Q: What does DFT-r2SCAN give for cubic OTi3Zn2 (P4_132) (remark: the magnetic order is undecided)?
A: The largest atom-resolved magnetic moment is 0.32 Bohr magnetons, the magnetization is 0.23 T, the magnitude of the spin polarization at the Fermi level is 35 % and the energy gain of the FM state over the most stable alternative spin configuration is 1 meV per magnetic atom.

Q: What does DFT-r2SCAN give for rhombohedral Co12Cr2La2Si3 (R-3m)?
A: The largest atom-resolved magnetic moment is 1.60 Bohr magnetons, the magnetization is 0.76 T and the magnitude of the spin polarization at the Fermi level is 42 %.

Task: estimate the DFT-r2SCAN result for Ta5FeRu6 (Immm).
Answer: largest atom-resolved magnetic moment 2.97 Bohr magnetons, magnetization 0.00 T, magnitude of the spin polarization at the Fermi level 0.00 % and energy gain of the FM state over the most stable alternative spin configuration -31 meV per magnetic atom

Q: What does optB88-vdW give for monoclinic F32Ge7Hf3TcTi (Cm) (remark: the magnetic order is undecided)?
A: The largest atom-resolved magnetic moment is 3.43 Bohr magnetons and the magnetization is 0.09 T.

Q: What does r2SCAN+rVV10 give for 2H-vanadium(IV) selenide?
A: The largest atom-resolved magnetic moment is 1.05 Bohr magnetons, the magnetization is 0.00 T and the energy gain of the FM state over the most stable alternative spin configuration is -2 meV per magnetic atom.

Task: estimate the r2SCAN+U result for orthorhombic Mn3Nb8O16 (Pmna) (remark: the magnetic order is undecided).
Answer: largest atom-resolved magnetic moment 4.23 Bohr magnetons, magnetization 0.50 T, magnitude of the spin polarization at the Fermi level 42 % and energy gain of the FM state over the most stable alternative spin configuration 1 meV per magnetic atom

Task: estimate the DFT-r2SCAN result for Fe10Pd17Al3 (Cmm2) (remark: the magnetic order is undecided).
Answer: largest atom-resolved magnetic moment 3.19 Bohr magnetons, magnetization 0.00 T, magnitude of the spin polarization at the Fermi level 0.00 % and energy gain of the FM state over the most stable alternative spin configuration -3 meV per magnetic atom

Task: estimate the DFT-r2SCAN result for rhombohedral FeNiTe (R3m).
Answer: largest atom-resolved magnetic moment 3.09 Bohr magnetons, magnetization 0.00 T, magnitude of the spin polarization at the Fermi level 0.00 % and energy gain of the FM state over the most stable alternative spin configuration -102 meV per magnetic atom

Q: What does DFT-r2SCAN give for orthorhombic Nb19O49Rb4 (Immm) (remark: the magnetic order is undecided)?
A: The largest atom-resolved magnetic moment is 0.16 Bohr magnetons, the magnetization is 0.01 T and the magnitude of the spin polarization at the Fermi level is 26 %.

Task: estimate the DFT-r2SCAN result for trigonal B24Nb10TiV (P-3m1).
Answer: largest atom-resolved magnetic moment 0.84 Bohr magnetons, magnetization 0.00 T, magnitude of the spin polarization at the Fermi level 0.00 % and energy gain of the FM state over the most stable alternative spin configuration -17 meV per magnetic atom

Task: estimate the r2SCAN+rVV10 result for tetragonal KSb2Sc2 (I4/mmm) (remark: the magnetic order is undecided).
Answer: largest atom-resolved magnetic moment 0.31 Bohr magnetons, magnetization 0.00 T, magnitude of the spin polarization at the Fermi level 0.00 % and energy gain of the FM state over the most stable alternative spin configuration -1 meV per magnetic atom

Task: estimate the r2SCAN+U result for tetragonal Mg2MnNiO4 (P4/mmm).
Answer: largest atom-resolved magnetic moment 4.15 Bohr magnetons, magnetization 0.00 T and energy gain of the FM state over the most stable alternative spin configuration -91 meV per magnetic atom

Task: estimate the DFT-r2SCAN result for triclinic Ni2Pt3 (P-1).
Answer: largest atom-resolved magnetic moment 1.05 Bohr magnetons, magnetization 0.49 T, magnitude of the spin polarization at the Fermi level 58 % and energy gain of the FM state over the most stable alternative spin configuration 33 meV per magnetic atom

Task: estimate the DFT-r2SCAN result for rhombohedral Al4B12Co25LiNi15Sr (R3m).
Answer: largest atom-resolved magnetic moment 1.58 Bohr magnetons, magnetization 0.77 T, magnitude of the spin polarization at the Fermi level 40 % and energy gain of the FM state over the most stable alternative spin configuration 12 meV per magnetic atom

Task: estimate the DFT-r2SCAN result for orthorhombic Ce3Ge2Si (Cmcm).
Answer: largest atom-resolved magnetic moment 1.12 Bohr magnetons, magnetization 0.00 T, magnitude of the spin polarization at the Fermi level 0.00 % and energy gain of the FM state over the most stable alternative spin configuration -11 meV per magnetic atom

Q: What does DFT-r2SCAN give for tetragonal Al10Ge5Ti4V (I4/m)?
A: The largest atom-resolved magnetic moment is 1.31 Bohr magnetons, the magnetization is 0.06 T, the magnitude of the spin polarization at the Fermi level is 21 % and the energy gain of the FM state over the most stable alternative spin configuration is 28 meV per magnetic atom.

Q: What does r2SCAN+rVV10 give for tetragonal Bi14LaO8Se16Tc (P4mm) (remark: the magnetic order is undecided)?
A: The largest atom-resolved magnetic moment is 2.21 Bohr magnetons and the magnetization is 0.05 T.

Task: estimate the r2SCAN+rVV10 result for trigonal Cl6Li2Pa (P-31c) (remark: the magnetic order is undecided).
Answer: largest atom-resolved magnetic moment 0.93 Bohr magnetons, magnetization 0.05 T and energy gain of the FM state over the most stable alternative spin configuration 0.0 meV per magnetic atom

Q: What does DFT-r2SCAN give for tetragonal Co2IrPd6Pt (P4/mmm)?
A: The largest atom-resolved magnetic moment is 2.28 Bohr magnetons, the magnetization is 0.62 T, the magnitude of the spin polarization at the Fermi level is 58 % and the energy gain of the FM state over the most stable alternative spin configuration is 15 meV per magnetic atom.

Task: estimate the DFT-r2SCAN result for cubic Co27LuMn26 (Pm-3m).
Answer: largest atom-resolved magnetic moment 3.14 Bohr magnetons, magnetization 2.09 T, magnitude of the spin polarization at the Fermi level 73 % and energy gain of the FM state over the most stable alternative spin configuration 28 meV per magnetic atom

Task: estimate the r2SCAN+U result for orthorhombic GaGdO5Ti (Pbam) (remark: the magnetic order is undecided).
Answer: largest atom-resolved magnetic moment 6.89 Bohr magnetons, magnetization 0.00 T and energy gain of the FM state over the most stable alternative spin configuration -1 meV per magnetic atom

Task: estimate the DFT-r2SCAN result for Mn2FeN3 (P63/mmc).
Answer: largest atom-resolved magnetic moment 3.32 Bohr magnetons, magnetization 0.00 T, magnitude of the spin polarization at the Fermi level 0.00 % and energy gain of the FM state over the most stable alternative spin configuration -230 meV per magnetic atom

Q: What does r2SCAN+U give for alpha-manganous sulfate?
A: The largest atom-resolved magnetic moment is 4.25 Bohr magnetons, the magnetization is 0.00 T and the energy gain of the FM state over the most stable alternative spin configuration is -5 meV per magnetic atom.
When it is measured, the ordered moment is 4.8 μB (for Mn, 4.2 K, neutron powder diffraction).

Task: estimate the r2SCAN+U result for orthorhombic Cu24Dy4Na3O32Pd (Imm2) (remark: 4f moments left out; the magnetic order is undecided).
Answer: largest atom-resolved magnetic moment 0.60 Bohr magnetons, magnetization 0.02 T, magnitude of the spin polarization at the Fermi level 99 % and energy gain of the FM state over the most stable alternative spin configuration -55 meV per magnetic atom

Task: estimate the DFT-r2SCAN result for LiCu6O8 (P-1) (remark: the magnetic order is undecided).
Answer: largest atom-resolved magnetic moment 0.45 Bohr magnetons, magnetization 0.07 T, magnitude of the spin polarization at the Fermi level 57 % and energy gain of the FM state over the most stable alternative spin configuration -13 meV per magnetic atom

Task: estimate the r2SCAN+U result for tetragonal copper dinitrate (Cu(NO3)2) (I4_1/a) (remark: the magnetic order is undecided).
Answer: largest atom-resolved magnetic moment 0.68 Bohr magnetons, magnetization 0.08 T and energy gain of the FM state over the most stable alternative spin configuration 0.0 meV per magnetic atom

Task: estimate the DFT-r2SCAN result for rhombohedral Ca2Ni17 (R-3m).
Answer: largest atom-resolved magnetic moment 0.74 Bohr magnetons, magnetization 0.51 T, magnitude of the spin polarization at the Fermi level 67 % and energy gain of the FM state over the most stable alternative spin configuration 51 meV per magnetic atom

Task: estimate the r2SCAN+rVV10 result for TcGa31Sn7Sb16AsTe8 (Cm).
Answer: largest atom-resolved magnetic moment 0.46 Bohr magnetons, magnetization 0.00 T and energy gain of the FM state over the most stable alternative spin configuration -6 meV per magnetic atom

Q: What does DFT-r2SCAN give for orthorhombic CoMgO4Sn (Imma)?
A: The largest atom-resolved magnetic moment is 2.48 Bohr magnetons, the magnetization is 0.00 T and the energy gain of the FM state over the most stable alternative spin configuration is -12 meV per magnetic atom.

Q: What does r2SCAN+rVV10 give for tetragonal BaCuGeO (P4/nmm) (remark: the magnetic order is undecided)?
A: The largest atom-resolved magnetic moment is 0.29 Bohr magnetons, the magnetization is 0.04 T, the magnitude of the spin polarization at the Fermi level is 75 % and the energy gain of the FM state over the most stable alternative spin configuration is 1 meV per magnetic atom.

Q: What does DFT-r2SCAN give for tetragonal CoPt2 (I4/mmm)?
A: The largest atom-resolved magnetic moment is 2.26 Bohr magnetons, the magnetization is 0.76 T, the magnitude of the spin polarization at the Fermi level is 45 % and the energy gain of the FM state over the most stable alternative spin configuration is 39 meV per magnetic atom.

Q: What does DFT-r2SCAN give for tetragonal Ba24O31RuSZr3 (P4mm) (remark: the magnetic order is undecided)?
A: The largest atom-resolved magnetic moment is 1.20 Bohr magnetons, the magnetization is 0.02 T and the energy gain of the FM state over the most stable alternative spin configuration is 0.0 meV per magnetic atom.